Formula  Space group  System  experiment  Functional  Remark  Highest zone-center phonon frequency [cm⁻¹]
BaSrZn  #123  -  -  GGA-PBEsol  without LO-TO splitting  113
tungsten trioxide  #113  -2.25% biaxial strain parallel to (100)  -  GGA-PBEsol  without LO-TO splitting  1035
Al$_4$N$_3$P  #6  +3% biaxial strain parallel to (001)  -  r²SCAN  without LO-TO splitting  700
Na$_2$CdSnS$_4$  #82  shear strain of +3.38% between the [110] and [001] directions  -  r²SCAN  without LO-TO splitting  350
Rh$_7$Ga  #225  uniaxial strain ∥ [001]: +2.4%  -  GFN1-xTB (tight binding)  without LO-TO splitting  250
BaHfAs$_2$O$_8$  #12  at a pressure of 4 GPa  -  GGA-PBEsol  without LO-TO splitting  931
LaHf$_2$Cd$_3$In$_6$  #12  -  -  GGA-PBEsol  without LO-TO splitting  190
Sr$_2$Mn$_2$OTe$_2$F$_2$  #139  lattice parameters set to Sr$_2$Mn$_2$OSe$_2$F$_2$ values  -  SevenNet-l3i5 (machine-learned potential)  without LO-TO splitting  439
calcium carbide  #136  -  CaC2 (I4/mmm): highest zone-centre phonon = 1864 cm⁻¹ (powder, Raman at room temperature)  DFT-LDA  without LO-TO splitting  1952
Pt$_2$ZnGa$_2$  #164  -  -  HSE  without LO-TO splitting  226
marcasite FeS2  Pnnm  at 2 GPa  FeS2 (Pnnm) at ambient pressure: highest zone-centre phonon = 455 cm⁻¹ (Raman scattering)  r²SCAN  without LO-TO splitting  466
CoCu$_5$  #123  uniaxially strained by +2.25% along [001], zero transverse strain  -  MEAM (force field)  without LO-TO splitting  206
bismuth oxytelluride  #139  -1.6% biaxial strain parallel to (110)  -  HSE  without LO-TO splitting  424
NiSi2  Fm-3m  -  -  GGA-PBEsol  without LO-TO splitting  331
SrMgS$_2$O$_8$  #164  -  -  HSE  without LO-TO splitting  1234
Pb$_2$Sn$_2$Se$_2$STe  #8  +2% biaxial strain parallel to (001)  -  HSE  doubtful: the cells may differ in a second way, such as a distortion that only some of them made, so their differences needn't come from the stated change; without LO-TO splitting  172